LaYAl2O6 (space group R32) / SevenNet-0 (machine-learned potential) / cell volume per atom: 10.8 Å3/atom
TaWSi4 (space group Cmmm) / SevenNet-l3i5 (machine-learned potential) / cell volume per atom: 14.2 Å3/atom
CdZnSSe (space group P3m1) / Stillinger-Weber (force field) / cell volume per atom: 23.8 Å3/atom
ordered CdS0.5Se0.5 (space group P3m1) / vdW-DF-cx / cell volume per atom: 27.2 Å3/atom
Ti2Mo3 (space group C2/m) / EAM (force field) / cell volume per atom: 16.4 Å3/atom
Al2InGa3As6 (space group P31m) / PET-MAD-S 1.6 (machine-learned potential) / cell volume per atom: 23.7 Å3/atom
MnSnCl6 (space group R3) / rev-vdW-DF2 / cell volume per atom: 25.3 Å3/atom
half-Heusler LuNiSb (space group F-43m) / PET-OMat-S (machine-learned potential) / cell volume per atom: 20.4 Å3/atom [lab value: volume = 20.04 Å³/atom (diffraction)]
Al3BAs4 (space group P-43m) / MACE-MPA-0 (machine-learned potential) / cell volume per atom: 20.9 Å3/atom
PbSiGe2 (space group P3m1) / PET-OMat-S (machine-learned potential) / cell volume per atom: 27.2 Å3/atom
VCoNiSi3 (space group R3m) / PET-OMat-S (machine-learned potential) / cell volume per atom: 13.2 Å3/atom
In2Ga2As3P (space group Cm) / GFN1-xTB (tight binding) / cell volume per atom: 24.7 Å3/atom
Ta2Nb2MoWP6 (space group Amm2) / SevenNet-0 (machine-learned potential) / cell volume per atom: 15.4 Å3/atom
Sb4Se2STe3 (space group C2/m) / PBEsol / cell volume per atom: 28.3 Å3/atom
MnFeNi6 (space group Fm-3m) / r2SCAN / cell volume per atom: 11.0 Å3/atom
tetragonal ZrO2 / PBE / cell volume per atom: 11.5 Å3/atom [lab value: volume = 11.16 Å³/atom (diffraction)]